| compound | symmetry | functional | remark | highest zone-center phonon [cm⁻¹] | measured |
|---|---|---|---|---|---|
| Fe2RaSe3 | Pm | r2SCAN+rVV10 | has imaginary modes; without LO-TO splitting | 295 | - |
| Ti4MgO8 | P1 | r2SCAN+U | without LO-TO splitting | 769 | - |
| SnLi2Se3 | Cc | r2SCAN+rVV10 | without LO-TO splitting | 391 | - |
| GaMgAgSe3 | Cm | r2SCAN+rVV10 | without LO-TO splitting | 308 | - |
| GeS2 | I-42d | DFT-r2SCAN | without LO-TO splitting | 404 | - |
| Zr3O | R-3c | DFT-r2SCAN | without LO-TO splitting | 438 | - |
| CaGeF6 | Fm-3m | DFT-r2SCAN | has imaginary modes; without LO-TO splitting | 674 | - |
| Al6Hf6N | Fd-3m | DFT-r2SCAN | without LO-TO splitting | 447 | - |
| Sr3P2 | Ia-3 | r2SCAN+rVV10 | without LO-TO splitting | 260 | - |
| CsNbO9S2 | Pnma | DFT-r2SCAN | has imaginary modes; without LO-TO splitting | 1341 | - |
| CsVS2O8 | P-3 | r2SCAN+U | without LO-TO splitting | 1270 | - |
| Ru7Sc4Ge6 | Im-3m | DFT-r2SCAN | without LO-TO splitting | 279 | - |
| C6H8MnN2O4S | Cmcm | r2SCAN+rVV10 | has imaginary modes; without LO-TO splitting | 3511 | - |
| Ni4Fe5 | I4/mmm | DFT-r2SCAN | without LO-TO splitting | 285 | - |
| Sc5CsS8 | C2/m | DFT-r2SCAN | without LO-TO splitting | 382 | - |
| SnBa3O | Imma | r2SCAN+rVV10 | has imaginary modes; without LO-TO splitting | 300 | - |
| VCaNaO4 | Cmcm | DFT-r2SCAN | without LO-TO splitting | 911 | - |
| In2Mg2Se4S | P-3m1 | r2SCAN+rVV10 | without LO-TO splitting | 313 | - |
| BiF5 | C2/c | r2SCAN+rVV10 | without LO-TO splitting | 612 | BiF5 (I4/m): highest zone-centre phonon = 618 cm⁻¹ (powder, 293 K, infrared spectroscopy) |
| Mg5BaSb4 | P-3m1 | r2SCAN+rVV10 | without LO-TO splitting | 257 | - |
| K2(OH)Br | P21/m | DFT-r2SCAN | without LO-TO splitting | 3763 | - |
| Ti4Pb2O9F2 | C2/m | DFT-r2SCAN | without LO-TO splitting | 892 | - |
| As8Te9 | R-3m | r2SCAN+rVV10 | without LO-TO splitting | 226 | - |
| LaSeCl | Pnma | r2SCAN+rVV10 | without LO-TO splitting | 240 | - |
| cubic K3Sb | - | r2SCAN+rVV10 | without LO-TO splitting | 121 | - |
| MnLiCs2O4 | Cmc21 | r2SCAN+U | without LO-TO splitting | 842 | - |
| Pd2La5O12 | C2/m | DFT-r2SCAN | without LO-TO splitting | 591 | - |
| GaAlSb2 | R3m | r2SCAN+rVV10 | without LO-TO splitting | 324 | - |
| ZnHf(SO4)3 | R3c | DFT-r2SCAN | has imaginary modes; without LO-TO splitting | 1363 | - |
| La2SrO4 | Fd-3m | DFT-r2SCAN | without LO-TO splitting | 487 | - |
| SnMgN2 | I-42d | DFT-r2SCAN | without LO-TO splitting | 657 | - |
| hexagonal YSi2 | - | DFT-r2SCAN | without LO-TO splitting | 415 | - |